dimorphite (As4S3) (Pnma): calculated and measured properties

Bulk modulus. Measurements give 17 GPa (dimorphite, static compression). Calculations give 10.7 GPa with optB88-vdW, 5.9 GPa with r2SCAN meta-GGA, 10.6 GPa with OFR2, 15 GPa with DFT-LDA, 17 GPa with revPBE+D3, 11.3 GPa with r2SCAN+rVV10, 9.68 GPa with OFR2, Reuss's bound, as under hydrostatic pressure, 10.1 GPa with rev-vdW-DF2, 8.77 GPa with vdW-DF2, 10 GPa with r2SCAN+D4, 5.61 GPa with HSEsol, 7.17 GPa with SCAN, 12.2 GPa with PBE+D3 and 7.6 GPa with GGA-PBEsol.

Volume. In the lab it is 26.08 Å³/atom (diffraction) and 26.28 Å³/atom (diffraction). Calculations give 29.74 Å³/atom with MS2, 26.78 Å³/atom with optB88-vdW, 24.31 Å³/atom with HSE06+D3, 34.08 Å³/atom with BEEF-vdW, 29.19 Å³/atom with r2SCAN meta-GGA, 23.34 Å³/atom with DFT-LDA, 22.93 Å³/atom with revPBE+D3, 26.35 Å³/atom with r2SCAN+D3(BJ), 26.01 Å³/atom with optB86b-vdW, 26.32 Å³/atom with r2SCAN+rVV10, 29.47 Å³/atom with r2SCAN0, 27.2 Å³/atom with HSEsol, 34.54 Å³/atom with GGA-PBE and 25.65 Å³/atom with GGA-PBEsol.

Density. In the lab it is 3.58 g/cm³ (dimorphite (II), natural mineral), 3.6 g/cm³ (dimorphite (II), synthetic), 3.51 g/cm³ (dimorphite I) and 3.57 g/cm³ (α-dimorphite, X-ray density, X-ray diffraction). Calculations give 3.28 g/cm³ with r2SCAN meta-GGA, 3.49 g/cm³ with r2SCAN+D4, 3.263 g/cm³ with HSE06+D3 and 3.57 g/cm³ with r2SCAN+rVV10.